Li₆CSe [#187] / PBEsol+D3(BJ) / density of states within about 0.2 eV of the Fermi energy 0.093 states/eV per atom
MoSSe [#8], +1% biaxial strain in the (100) plane / vdW-DF2 / calculated smallest direct gap 1.133 eV
In₄AlP₅ [#160] / GFN1-xTB (tight binding) (remark: without LO-TO splitting) / top zone-centre optical mode 370 cm-1
WMo3S8 [Pmm2], +1.2% biaxial strain in the (010) plane / GFN1-xTB (tight binding) (remark: doubtful: it relaxed to a cell whose proportions differ from the given one's by over 8%) / conduction-band effective mass 0.80 m₀
FeOCl-type zirconium nitride iodide / r2SCAN / conduction-band effective mass 0.45 m₀
tin diselenide (SnSe₂) [#227] / PET-OMat-S (machine-learned potential) / cell volume per atom 28 Å3/atom; vs experiment: SnSe2 (P-3m1): volume 25.73 Å³/atom (diffraction)
tricopper arsenide (Cu₃As) [#221] / PET-OMAD-S (machine-learned potential) / modulus of rigidity (Hill average) 34.20 GPa / Hill-averaged Young's modulus 94.01 GPa / C11 170.3 GPa / C12 102.3 GPa / C44 34.31 GPa / Poisson's ratio νH in the Hill approximation 0.375
GaAlN₂ [#160], +0.75% uniaxial strain along [11-20] / PBEsol / ΔE vs. the undeformed cell 0.550 meV atom⁻¹ / σ (uniaxial, tension positive) 2.205 GPa
bismuth telluride (Bi₂Te₃), two-dimensional crystal, +2% uniaxial strain along a shortest lattice vector / HSE06@PBE / conduction band minimum below the vacuum level 4.3 eV
SiGe [#166], +1.5% biaxial strain in the (0001) plane / PBE / calculated band-gap energy 0.3 eV; vs experiment: Si0.5Ge0.5 (alloy, amorphous): optical gap 1.43 eV (film, hydrogenated a-Si,Ge:H, about 50 at.% Ge, magnetron sputtered, Tauc plot)
Na₂AgCuO₄ [#38] / SevenNet-0 (machine-learned potential) / lowest zone-center optical phonon frequency (negative if imaginary) 79.04 cm-1
InAlN₂ [#156], -4.5% uniaxial strain along [0001] / PBEsol / lowest zone-center optical phonon frequency (negative if imaginary) 146.7 cm-1
ZnSO4 [F-43m], at 4.5 GPa / PET-OMat-S (machine-learned potential) (remark: without LO-TO splitting) / top zone-centre optical mode 1172 cm-1
PdCoSi4 [R-3m], at 10 GPa / LAK / density of states within about 0.2 eV of the Fermi energy 0.168 states/eV per atom
ZrMoN₂ [#166] / SevenNet-l3i5 (machine-learned potential) / cell volume per atom 11 Å3/atom
VInO3 [R3c] / PBE / magnetic moment 0.4 Bohr magnetons per atom